First-principles data

Compound & Symmetry & expt. & Functional & Average volume per atom [A^3/atom] \\
\hline
hexagonal Rh$_{6}$Ge$_{2}$Si & P$\bar{6}$2m & - & r2SCAN & 14.0 \\
tetragonal KInBrCl & P4mm & - & r2SCAN+rVV10 & 33.1 \\
cubic Rh$_{2}$CrGa & Fm$\bar{3}$m & - & r2SCAN & 13.6 \\
orthorhombic Sc$_{2}$Ir$_{5}$Si$_{3}$ & Cmc2$_{1}$ & - & r2SCAN & 14.9 \\
ScNiSi2 & Cmcm & - & r2SCAN & 14.7 \\
trigonal CsMgMn$_{2}$Cl$_{8}$ & P$\bar{3}$ & - & r2SCAN+U+rVV10 & 26.1 \\
cubic Zr$_{3}$AsSe$_{3}$ & I4$_{1}$32 & - & r2SCAN & 22.7 \\
triclinic WTeCl$_{9}$ & P$\bar{1}$ & - & r2SCAN+U+rVV10 & 26.8 \\
Ti3Nb3Sn2 & R32 & - & r2SCAN & 18.3 \\
FrNbF6 & P42/mcm & - & r2SCAN & 21.9 \\
orthorhombic Na$_{2}$TlNbSe$_{4}$ & Fmm2 & - & r2SCAN+rVV10 & 27.0 \\
Y4Co3Al16 & P4/mmm & - & r2SCAN & 17.4 \\
YRhPdSn & F-43m & - & r2SCAN & 18.6 \\
monoclinic Cu$_{3}$GeSe$_{2}$S$_{2}$ & C2 & - & r2SCAN & 19.4 \\
monoclinic Ba$_{5}$Sb$_{5}$As$_{2}$ & C2/m & - & r2SCAN+rVV10 & 35.3 \\
cubic LiMgPtSn & F$\bar{4}$3m & volume = 16.36 Å³/atom (diffraction) & r2SCAN & 16.7 \\
hexagonal CaNi$_{3}$Zn$_{2}$ & P6/mmm & - & r2SCAN & 14.5 \\
needle-like strontium hafnium selenide & - & - & r2SCAN+rVV10 & 26.1 \\
C3H10ClN3S & P-1 & volume = 10.10 Å³/atom (293 K, diffraction) & r2SCAN+rVV10 & 9.7 \\
orthorhombic FeNi$_{3}$Rh & Cmcm & - & r2SCAN & 11.7 \\
MgMnV(PO4)2F2 & P1 & - & r2SCAN+U & 12.2 \\
monoclinic Ti$_{2}$NbCu$_{2}$Zn$_{2}$ & C2/m & - & r2SCAN & 14.6 \\
TaPt8Al2 & C2/m & - & r2SCAN & 15.1 \\
RbCaInF6 & Imma & - & r2SCAN & 19.9 \\